{"compound": "S₄Se₂W₃", "space_group": "Cm", "system": "two-dimensional (2D) nanosheet, 1 monolayer", "method": "LDA", "remark": "doubtful", "VBM depth below vacuum [eV]": 5.6}
{"compound": "hafnium oxide", "system": "(100) thin film, roughly 8 angstroms thick", "method": "r2SCAN", "VBM depth below vacuum [eV]": 7.5}
{"compound": "lithium indium oxide", "space_group": "I4₁/amd", "system": "(100)-oriented surface, 4.3 Å thick", "method": "r2SCAN", "VBM depth below vacuum [eV]": 5.7}
{"compound": "Al₃As₂Ga₃PSb₃", "space_group": "P31m", "system": "(101̄0)-oriented surface, 12.5 Å thick", "method": "HSE06@PBE", "VBM depth below vacuum [eV]": 5.0}
{"compound": "cubic cadmium selenide", "space_group": "F4̄3m", "system": "(110)-oriented surface, 11.0 Å thick", "method": "HSE06@PBE", "VBM depth below vacuum [eV]": 6.2, "lab value": "CdSe (wurtzite, P63mc): ionisation energy 6.62 eV ((110) face, photothreshold)"}
{"compound": "wurtzite AlN", "space_group": "P63mc", "system": "(10-10) surface, 10.8 Å film", "method": "HSE06+D3(BJ)", "VBM depth below vacuum [eV]": 6.5, "lab value": "AlN (P63mc): ionisation energy 9.5 eV (air-exposed epitaxial film, unchanged after sputter and anneal, synchrotron ARUPS)"}
{"compound": "zirconia", "system": "(100) thin film, thickness ≈ 8 Å, S substituted for the outermost O", "method": "LDA", "VBM depth below vacuum [eV]": 6.7}
{"compound": "GaInN₂", "space_group": "P3m1", "system": "(112̄0)-oriented surface, 8.4 Å thick", "method": "HSE06@PBE", "VBM depth below vacuum [eV]": 6.1}
{"compound": "CuPt-ordered InGaSb2", "space_group": "R3m", "system": "(11-20) surface, 9.1 Å film", "method": "r2SCAN", "VBM depth below vacuum [eV]": 4.8}
{"compound": "AlB₃N₄", "system": "two-dimensional (2D) nanosheet", "method": "revPBE", "VBM depth below vacuum [eV]": 5.6}
{"compound": "gallium(II) sulfide", "space_group": "R3̄m", "system": "two-dimensional (2D) nanosheet, number of layers: 3", "method": "HSE06@PBE", "VBM depth below vacuum [eV]": 6.3, "lab value": "GaS (P63/mmc): ionisation energy 6.5 eV"}
{"compound": "zirconium titanate", "space_group": "P2₁2₁2", "system": "(010)-oriented surface, 7.7 Å thick", "method": "r2SCAN", "VBM depth below vacuum [eV]": 6.7}
{"compound": "ilmenite-type MgSnO3", "space_group": "R-3", "system": "(11-20) surface, 7.9 Å film", "method": "HSE06", "VBM depth below vacuum [eV]": 7.9}
{"compound": "In2SeS", "space_group": "R3m", "system": "sheet, 3 layers", "method": "PBE+D3(BJ)", "remark": "doubtful", "VBM depth below vacuum [eV]": 6.0}
{"compound": "Ge₂SSe", "space_group": "P2₁/m", "system": "two-dimensional (2D) nanosheet, number of layers: 2", "method": "revPBE", "VBM depth below vacuum [eV]": 4.6, "lab value": "Ge2SSe (alloy, Pnma): ionisation energy 5.6 eV (XPS)"}
{"compound": "S₃SeZn₄", "space_group": "P3m1", "system": "(112̄0)-oriented surface, 9.6 Å thick", "method": "r²SCAN+D3(BJ)-ATM", "VBM depth below vacuum [eV]": 6.2}